compound, space group, measured, functional, remark, result
HfGe2O6, C2/c, -, DFT-HSE06, -, calculated Eg (direct) 5.93 eV
orthorhombic ordered Ge0.5Si0.5O2, "Cmmm, orthorhombic", -, DFT-HSE06, -, calculated Eg (direct) 5.29 eV; calculated Eg^SOC 5.29 eV
Cu2GeO3, Cc, -, DFT-HSE06, -, calculated Eg (direct) 1.70 eV; calculated Eg^SOC 1.54 eV
orthorhombic LiAg3O2, "Ibam, orthorhombic", density 7.04 g/cm³, DFT-HSE06, -, calculated Eg (direct) 1.87 eV; calculated Eg^SOC 1.85 eV; ρ_calc 7.04 g cm⁻³; E_hull (compound itself excluded from the hull) 7 meV/atom
rhombohedral Lu6WO12, "R-3, rhombohedral", -, DFT-HSE06, -, calculated Eg (direct) 4.37 eV
rhombohedral K2Ca(SeO3)2, "R-3m, rhombohedral", -, DFT-HSE06, -, calculated Eg (direct) 5.85 eV; calculated Eg^SOC 5.79 eV
trigonal BaCu2GeSe4, "P3121, trigonal", band gap 1.88 eV (powder), r2SCAN+rVV10, -, calculated Eg (direct) 0.86 eV
tetragonal KLiTe, "P4/nmm, tetragonal", -, HSEsol, -, calculated Eg (direct) 3.30 eV; calculated Eg^SOC 3.03 eV; ρ_calc 3.31 g cm⁻³; E_hull (compound itself excluded from the hull) -59 meV/atom
Ba7PtAl16O32, P1, -, r2SCAN0, -, calculated Eg (direct) 4.25 eV; ρ_calc 4.29 g cm⁻³; E_hull (compound itself excluded from the hull) 55 meV/atom
orthorhombic bismuth(III) selenide, "Pnma, orthorhombic", "Bi2Se3 (R-3m): density 7.51 g/cm³ (298 K); Bi2Se3 (phase not stated): band gap 0.3 eV (direct); Bi2Se3 (tetradymite, R-3m): band gap 0.27 eV (298 K)", HSE06+D3, -, calculated Eg (direct) 1.47 eV; calculated Eg^SOC 0.94 eV; ρ_calc 8.19 g cm⁻³; E_hull (compound itself excluded from the hull) -62 meV/atom
hexagonal vanadium monoselenide, "P63/mmc, hexagonal", -, DFT-HSE06, -, calculated Eg (direct) 2.97 eV
hexagonal Hg(SH)Br, "P63mc, hexagonal", -, DFT-HSE06, -, calculated Eg (direct) 2.09 eV; calculated Eg^SOC 2.05 eV
monoclinic Au3SbSe2S2, "C2, monoclinic", -, DFT-HSE06, -, calculated Eg (direct) 1.34 eV; calculated Eg^SOC 1.14 eV
cubic Rb2AgErCl6, "Fm-3m, cubic", -, DFT-HSE06, 4f levels left out, calculated Eg (direct) 5.71 eV
ZnSnSb2, I-42d, "band gap 0.4 eV, density 5.752 g/cm³ (chalcopyrite, X-ray)", HSEsol, -, calculated Eg (direct) 0.59 eV; ρ_calc 5.80 g cm⁻³; E_hull (compound itself excluded from the hull) -36 meV/atom
chalcopyrite BeSnAs2, -, -, DFT-HSE06, -, calculated Eg (direct) 1.46 eV; calculated Eg^SOC 1.12 eV
Sc2Zr5O13, R3, -, DFT-HSE06, -, calculated Eg (direct) 5.56 eV; calculated Eg^SOC 5.45 eV
orthorhombic CaPrCrO4, "Cmc21, orthorhombic", -, r2SCAN+U, 4f levels left out, calculated Eg (direct) 3.23 eV
triclinic magnesium molybdate, "P-1, triclinic", "MgMoO4 (C2/m): band gap 4.97 eV (single crystal, optical absorption edge)", DFT-HSE06, -, calculated Eg (direct) 4.28 eV; ρ_calc 4.68 g cm⁻³
orthorhombic K2Cu2SnTe4, "Ibam, orthorhombic", -, DFT-HSE06, -, calculated Eg (direct) 1.08 eV; calculated Eg^SOC 0.85 eV
tetragonal BaSrMgWO6, "P4/nmm, tetragonal", -, DFT-HSE06, -, calculated Eg (direct) 4.40 eV; calculated Eg^SOC 4.39 eV; ρ_calc 6.85 g cm⁻³; E_hull (compound itself excluded from the hull) 5 meV/atom
cubic Mg3NF3, "Pm-3m, cubic", -, DFT-HSE06, -, calculated Eg (direct) 5.41 eV
trigonal Ga4Al2O9, "P-3c1, trigonal", -, DFT-HSE06, -, calculated Eg (direct) 5.73 eV; calculated Eg^SOC 5.58 eV; ρ_calc 5.72 g cm⁻³; E_hull (compound itself excluded from the hull) 27 meV/atom
rhombohedral HgAl2Se2, "R-3m, rhombohedral", -, DFT-HSE06, -, calculated Eg (direct) 1.83 eV; calculated Eg^SOC 1.76 eV
CaIn2P2, P63/mmc, -, DFT-HSE06, -, calculated Eg (direct) 1.26 eV
rhombohedral ZnAlAsSe, "R3m, rhombohedral", -, DFT-HSE06, -, calculated Eg (direct) 2.48 eV
hexagonal ordered GaTe0.25Se0.75, "P63mc, hexagonal", -, DFT-HSE06, -, calculated Eg (direct) 1.49 eV; calculated Eg^SOC 1.16 eV
orthorhombic MgZn2O3, "Cmc21, orthorhombic", "MgZn2O3 (alloy, P63mc): band gap 3.99 eV (film, optical transmission)", DFT-HSE06, -, calculated Eg (direct) 3.45 eV
monoclinic Bi2In3O8, "Pm, monoclinic", -, DFT-r2SCAN, -, calculated Eg (direct) 0.66 eV; calculated Eg^SOC 0.51 eV
monoclinic Gd3BiO3, "C2/m, monoclinic", -, DFT-HSE06, -, calculated Eg (direct) 0.96 eV
CuAu-I ordered In0.5Ga0.5As, -, "In0.5Ga0.5As (alloy, F-43m): band gap 0.72 eV (polycrystal, 300 K, direct, n = 5e16 to 2.5e18 cm-3, photoconductivity)", DFT-HSE06, -, calculated Eg (direct) 0.63 eV
Ca2CrTaO6, P21/c, -, r2SCAN+U, -, calculated Eg (direct) 2.90 eV; calculated Eg^SOC 2.81 eV